DFT results

Compound; Space group; System; experiment; Method; Result
MoCrC2; P-3m1; neutral vacant Cr site (VCr), supercell size: 36 atoms, reference: pure elements; -; PET-OMat-S (machine-learned potential); formation energy 4.32 eV
ordered W0.5Mo0.5Ni2; C2/m; -; -; PET-OMat-S (machine-learned potential); "shear modulus (Hill average) 101.4 GPa; Young's modulus (Hill average) 265.3 GPa"
In3GaSe3S; -; sheet; -; PBEsol; "calculated widest gap near the Fermi level 1.418 eV; calculated gap between filled and empty levels 1.418 eV"
ordered Mg0.5Zn0.5O(11-20) slab; P3m1; 8.2-Å-thick slab; Mg0.5Zn0.5O (alloy, P63mc): band gap 4.5 eV (film); HSE06@PBE; calculated band gap 3.90 eV